Computed values

We ran MACE-MPA-0 (machine-learned potential) on trigonal In2Cu4Ni5Sb in P3m1 and found that its elastic constant C11 is 196.6 GPa, its elastic constant C12 is 111.5 GPa, its elastic constant C13 is 80.77 GPa, its elastic constant C33 is 220.4 GPa and its elastic constant C44 is 11.84 GPa.
We ran TASK on orthorhombic lead(II) carbonate (PbCO3) in Pmmn (at 8 GPa) and found that its mean electron effective mass is 1.28 m_e.
When cubic AuRuTaMg in F-43m is calculated with DFT-LDA, the density of states within about 0.2 eV of the Fermi level is 0.792 states/eV per atom and the mean Fermi velocity is 3.605 10⁵ m/s.
When Fr4NaAg3S4 in C2/m is calculated with PET-MAD-S 1.6 (machine-learned potential), the volume is 36.3 Å³/atom.
When magnesium monoxide (MgO) is calculated with rev-vdW-DF2, the volume is 9.7 Å³/atom. As measured, it has a volume of 9.35 Å³/atom (300 K, diffraction).
We ran DFT (r2SCAN) on triclinic FeCuBr2I2 in P1 (+1% biaxial strain in the (001) plane) and found that its volume is 34.1 Å³/atom.
We ran DFT (r2SCAN) on orthorhombic Be3Mg2S4Se in Imm2 and found that its mean electron effective mass is 0.43 m_e.
We ran HSE06+D3(BJ) on monoclinic C14H8Se2 in P21/c (+2% biaxial strain in the (100) plane) and found that its volume is 11.8 Å³/atom. In experiments on unstrained C14H8Se2 (P21/c), the volume is 12.07 Å³/atom (298 K, diffraction).
When trigonal TaYN2 in P3m1 (P3m1 order with 12% unlike pairs) is calculated with MACE-MPA-0 (machine-learned potential), the formation energy is -1.31 eV/atom.
When hexagonal neptunium(III) chloride (NpCl3) in P63/m (+1.5% uniaxial strain along [0001]) is calculated with MS0, the volume is 25.1 Å³/atom. Measurements on unstrained NpCl3 (P63/m) find a volume of 25.36 Å³/atom (diffraction).
We ran DFT-LDA on orthorhombic Al7Cu4Co in Cmm2 (at 16 GPa) and found that its volume is 12.1 Å³/atom.
We ran DFT (PBEsol) on tetragonal Mn2YbGe2 in I4/mmm (-0.8% biaxial strain in the (001) plane) (remark: not the ground state; 4f moments left out) and found that its net magnetic moment is 0.78 μB/atom.
When Ba2Cu2AsSbF2 in P4mm (-1.2% biaxial strain in the (001) plane) is calculated with DFT (r2SCAN) (remark: doubtful), the energy relative to the unstrained cell is 1.602 meV/atom.
We ran DFT (r2SCAN) on L11 CuPt (+0.8% biaxial strain in the (10-10) plane) and found that its density of states within about 0.2 eV of the Fermi level is 0.390 states/eV per atom, its mean Fermi velocity is 8.036 10⁵ m/s, its energy relative to the unstrained cell is 1.799 meV/atom and its mean in-plane stress, positive in tension is 2.736 GPa.
We ran WC on AuPTe in Cm and found that its mean Fermi velocity is 6.852 10⁵ m/s.
We ran MACE-MPA-0 (machine-learned potential) on tetragonal CdFe2Si in P4/mmm and found that its volume is 13.8 Å³/atom.
We ran DFT (PBEsol) on La5Ge4 in C2/m and found that its density of states within about 0.2 eV of the Fermi level is 0.782 states/eV per atom.
When tetragonal MnPd in P4/mmm is calculated with MVS, the net magnetic moment is 0.00 μB/atom.
When orthorhombic PbIr in Cmcm is calculated with DFT (PBEsol), the volume is 20.7 Å³/atom. Experiment gives PbIr (P63/mmc) a volume of 19.21 Å³/atom (diffraction).
We ran rMS-RPBEl on cubic GaCoRhHf in F-43m (+3.6% shear strain between [110] and [001]) and found that its density of states within about 0.2 eV of the Fermi level is 0.291 states/eV per atom, its mean Fermi velocity is 4.632 10⁵ m/s, its spin polarisation near the Fermi level is 92.68 % and its largest spin moment on one atom is 1.117 μB.
When rhombohedral AlFe4VSi2 in R3m (R3m order with 25% unlike pairs) is calculated with DFT (r2SCAN), the formation energy is -0.28 eV/atom.
When BaAl2ZrO6 in P21/c (at 10 GPa) is calculated with PET-OMat-S (machine-learned potential), the volume is 13.0 Å³/atom.
When tetragonal sodium aluminum hexafluoride (Na3AlF6) in I4/mmm (at 20 GPa) is calculated with TPSS, the volume is 11.3 Å³/atom. In experiments on Na3AlF6 (P21/c) at ambient pressure, the volume is 11.79 Å³/atom (295 K, diffraction).
When Pb2CuO2Cl2 in I4/mmm is calculated with r2SCAN+rVV10, the formation energy is -1.22 eV/atom.